When monoclinic Bi₂Sb₂STe₅ (Cm, #8) is calculated with SCAN (remark: doubtful: it includes the strain energy of another functional's geometry), the energy of formation is -0.14 eV per atom. We ran MS0 on rhombohedral KNbO₃ (R3̄, #148) (remark: doubtful: it includes the strain energy of another functional's geometry) and found that its energy of formation is -2.72 eV per atom. When KNbO3 (orthorhombic perovskite, Amm2) is measured, the formation enthalpy is -1336 kJ/mol (powder, 298 K, oxide melt solution calorimetry with thermochemical cycle). We ran OFR2 on monoclinic Y₂ScWHf₃N₈ (C2/m, #12) (remark: doubtful: it includes the strain energy of another functional's geometry) and found that its energy of formation is -1.74 eV per atom. We ran r2SCAN-L on Nb5SiAs2 (I4/mcm) (remark: doubtful: it includes the strain energy of another functional's geometry) and found that its energy of formation is -0.60 eV per atom. When monoclinic La₂PdZn (P2₁/m, #11) is calculated with HSE06 (remark: doubtful: it includes the strain energy of another functional's geometry), the energy of formation is -0.62 eV per atom. When rhombohedral AuSnSb (R3, #146) is calculated with PBEsol, the energy of formation is -0.07 eV per atom. We ran rev-vdW-DF2 on tetragonal LaRhGa₄SiGe (P4mm, #99) (remark: doubtful: it includes the strain energy of another functional's geometry) and found that its energy of formation is -0.46 eV per atom. When tetragonal Mg₂ScCu (P4mm, #99) is calculated with r2SCAN, the energy of formation is -0.12 eV per atom. We ran PET-OMat-S (machine-learned potential) on hexagonal LaNiIn (P6̄2m, #189) and found that its energy of formation is -0.49 eV per atom. We ran r2SCAN on rhombohedral NbS₂H (R3m, #160) (remark: doubtful: it includes the strain energy of another functional's geometry) and found that its energy of formation is -0.98 eV per atom. We ran PET-MAD-S 1.6+D3(BJ) (machine-learned potential) on tetragonal Fr₂SnI₄ (I4/mmm, #139) and found that its energy of formation is -1.46 eV per atom. We ran PET-OMat-S (machine-learned potential) on monoclinic Zr₃TiCo₂Ge₂ (Pm, #6) and found that its energy of formation is -0.58 eV per atom. When Hf3TiRh4Si4 (Pm) is calculated with PET-OMat-S (machine-learned potential), the energy of formation is -1.05 eV per atom. We ran LDA on CaGeO₃ wollastonite (remark: doubtful: it includes the strain energy of another functional's geometry) and found that its energy of formation is -2.67 eV per atom. When CaGeO3 (P-1) is measured, the formation enthalpy is -1285.3 kJ/mol (triclinic, 298 K). We ran r2SCAN+rVV10 on BaGeOsO6 (P312) (remark: doubtful: it includes the strain energy of another functional's geometry) and found that its energy of formation is -1.89 eV per atom. We ran PBEsol on tetragonal Ba₁₂AlZn₂ (I4/m, #87) and found that its energy of formation is -0.07 eV per atom.